Calculated properties

| Crystal | Symmetry | Case | Theory | Calculated least direct gap [eV] | observed |
|---|---|---|---|---|---|
| Ba2GdInSe5 | Cmc21 | - | AM05 | 1.13 | band gap = 2.24 eV (diffuse reflectance) |
| sulvanite copper niobium selenide | - | - | BEEF-vdW | 1.81 | smallest direct gap = 2.45 eV (powder, optical absorption) |
| manganese phosphorus triselenide (MnPSe3) | R-3 | on the r2SCAN+rVV10 structure | PBE0 | 3.14 | band gap = 2.29 eV (295 K, optical transmission) |
| BaHgS2 | Pmc21 | on the r2SCAN+rVV10 structure | CAM-B3LYP | 4.59 | - |